DFT results

Mo2K2O7 (P-1) / PBE0 / ΔH_f -2.08 eV/atom
rock-salt RbI (Fm-3m) / HSEsol / C33 27.7 GPa / C44 3.0 GPa / C66 3.0 GPa [expt.: C44 = 2.9 GPa (rocksalt, low-temperature limit)]
Sn2Rh (I4/mcm) / r²SCAN+D4 / cell volume per atom 19.5 A^3/atom [expt.: volume = 19.25 Å³/atom (diffraction)]
YNi2B2C (I4/mmm) / RPBE / isotropic shear modulus 71.7 GPa / tensile modulus (isotropic) 189 GPa / Poisson's ratio (polycrystalline average) 0.317 / C11 263 GPa / C12 126 GPa / C13 128 GPa [expt.: C11 = 284 GPa (300 K, time of flight), C12 = 145 GPa (single crystal, 300 K, ultrasonic time of flight), C13 = 125 GPa (300 K, ultrasound)]
Nd2Zr2O7 (Fd-3m) / PBE0 (remark: the highest of several) / zone-center LO phonon frequency 678 cm^-1
β-GeS2 (P21/c) / HSE / a 6.816 angstrom / unit cell dimension b 16.416 angstrom / lattice parameter c 13.051 angstrom / angle β between lattice vectors a and c 92.35 ° [expt.: a = 6.695, b = 16.037, c = 11.423 Å (monoclinic layered, single crystal, 300 K, single-crystal X-ray diffraction, on the paper's own axes)]
CoRbF3 (Pm-3m) / MS2 / ΔH_f -2.35 eV/atom
Au2Ti (I4/mmm) / RPBE (remark: in its own antiferromagnetic order) / magnetic moment 0.00 μB/atom